Simulation summary

| formula | space group | case | theory | remark | result | measured |
|---|---|---|---|---|---|---|
| ZnGa2S4 | R-3m | sheet, 1 layer | r2SCAN+D3(BJ) | - | electron affinity (EA) 3.71 eV | - |
| Zr₂HfSe₅Te | Cm, #8 | 2D sheet, 2 ML | DFT-PBE | - | workfunction 5.12 eV | - |
| beta-brass (CuZn) | Pm-3m | - | DFT-PBEsol | - | density of states within about 0.4 eV of the Fermi energy 0.254 states/eV per atom | - |
| ordered Zr₀.₅Ti₀.₅N | P6̄m2, #187 | (112̄0) surface, d_slab = 6.2 Å | DFT-PBE | - | surface formation energy 2.33 J/m2 | - |
| Co₇Ti₄Ge₆ | Im3̄m, #229 | Cu dopant on a Co site (6-fold site), 1 in every 14 substituted | DFT-PBE | doubtful | density of states within about 0.4 eV of the Fermi energy 0.792 states/eV per atom | - |
| Ga₄Ni₃ | C2/m, #12 | (0 0 1) surface, d_slab = 4.6 Å | DFT-PBE | - | density of states within about 0.2 eV of the Fermi energy 0.693 states/eV per atom | - |
| TiVCu3In3 | P4mm | neutral V vacancy, 32-atom cell | DFT-PBEsol | - | average outward movement of the atoms coordinating the defect site -0.110 Å; maximum host-atom displacement Δr_max 0.361 Å | - |
| γ-AlLiO₂ | - | (0 0 1) surface, d_slab = 4.7 Å | DFT-PBE | - | calculated E_gap 3.50 eV | - |
| Zr₃Hf₃SiC₂N₃ | Cm, #8 | - | DFT-PBEsol | - | E_f -1.26 eV/atom | - |
| ZrN | I4/mmm, #139 | C dopant on a N site, 25% C doping, -0.75% biaxial strain in the (001) plane | DFT (LDA) | - | density of states within about 0.4 eV of the Fermi energy 0.278 states/eV per atom | - |
| SnSi₂CGe₂ | P3m1, #156 | Ga dopant on a Si site (next to 4 Ge), dopant: Ga, 25% | DFT-r2SCAN | - | cell length a 3.775 Å; unit-cell edge length c 9.540 Å; average distance from the dopant site to its 4 nearest neighbors 2.438 Å; relative change in volume per atom 0.831 % | - |
| Ta₂O₅ | Pmmn, #59 | (0 1 0) surface, d_slab = 19.5 Å | DFT-PBEsol | - | ionisation energy 5.64 eV | - |
| Ti2VCN2 | P3m1 | neutral Ti vacancy (next to 6 N), 24-atom cell | DFT-PBE | - | density of states within about 0.4 eV of the Fermi energy 0.351 states/eV per atom | - |
| ordered Mg₀.₅Cd₀.₅Te | P4̄m2, #115 | - | DFT-r2SCAN | - | cell length a 4.611 Å; unit-cell edge length c 6.485 Å | - |
| Al₅CuS₈ | F4̄3m, #216 | neutral S-site vacancy (next to 3 Al and 1 Cu), 28-atom cell, chemical potentials of the pure elements | PBE+D3 | doubtful: it includes the strain energy of another functional's geometry | defect formation enthalpy ΔHf 4.11 eV | - |
| Cu₃Ag₃N₂ | P4̄m2, #115 | Pb dopant on an Ag site (site 2 of 2), 1 in every 12 substituted | DFT-PBE | - | calculated HOMO-LUMO gap 0.000 eV | - |
| NbSSe | P3̄m1, #164 | - | DFT (LDA) | doubtful | density of states within about 0.4 eV of the Fermi energy 0.713 states/eV per atom | - |
| SiGe | P63mc | neutral Li interstitial, 32-atom cell, Si-rich | MS2 | doubtful: it includes the strain energy of another functional's geometry | defect formation enthalpy ΔHf 0.46 eV | - |
| Mo₂W | Fmmm, #69 | (0 0 1) surface, d_slab = 20.0 Å | DFT-PBEsol | - | density of states within about 0.2 eV of the Fermi energy 0.713 states/eV per atom | - |
| Ti₂CN | Amm2, #38 | neutral C-site vacancy (site 2 of 3), 24-atom cell, chemical potentials of the pure elements | MACE-MPA-0 (machine-learned potential) | - | defect formation enthalpy ΔHf 1.14 eV | - |
| InGaAlSb3 | P1 | neutral In vacancy (site 2 of 2), 24-atom cell, from the pure elements | DFT-PBEsol | - | defect formation enthalpy ΔHf 1.94 eV | - |
| TaWTe₄ | P6̄m2, #187 | Bi dopant on a Ta site, 1 in every 4 substituted | DFT (LDA) | - | density of states within about 0.4 eV of the Fermi energy 0.371 states/eV per atom | - |
| chalcopyrite GaAgS₂ | I4̄2d, #122 | (1 1 0) surface, d_slab = 10.2 Å | DFT-r2SCAN | - | electron affinity (EA) 4.25 eV | - |
| ordered AlP₀.₅As₀.₅ | R3m, #160 | (112̄0) surface, d_slab = 5.9 Å | DFT-HSE06 | - | calculated E_gap 0.94 eV | - |
| cubic SrF₂ | Fm3̄m, #225 | (1 1 0) surface, d_slab = 12.2 Å | PET-MAD-S 1.6 (machine-learned potential) | - | surface formation energy 0.66 J/m2 | SrF2 (fluorite, Fm-3m): surface energy = 0.356 J/m² (controlled cleavage) |
| ordered In₀.₅Ga₀.₅As | P3m1, #156 | (112̄0) surface, d_slab = 4.2 Å | r2SCAN+D4 | doubtful: it includes the strain energy of another functional's geometry | surface formation energy 0.52 J/m2 | - |
| 2H-TaS2 | P63/mmc | - | PBE+D3(BJ) | - | atomic volume 18.9 Å³ per atom | volume = 19.18 Å³/atom (diffraction) |
| SnGe4Si | Imm2 | (100) surface, 4.1 Å film, hydrogen-capped | DFT-PBE | - | ionisation energy 4.85 eV | - |
| ordered Hf₀.₂₅Zr₀.₂₅Ti₀.₅N | C2/m, #12 | - | r2SCAN+SOC | - | density of states within about 0.4 eV of the Fermi energy 0.392 states/eV per atom | - |
| ordered Hf₀.₅Ti₀.₅B | Pmn2₁, #31 | (1 0 0) surface, d_slab = 6.2 Å | DFT-PBEsol | - | workfunction 3.80 eV | - |
| GaB5As6 | Pmm2 | neutral B-on-As antisite (site 3 of 4), 24-atom cell | DFT (LDA) | - | calculated HOMO-LUMO gap 0.000 eV | - |
| Mo4Se3Te5 | Pm | - | DFT (LDA) | - | E_f -0.30 eV/atom | - |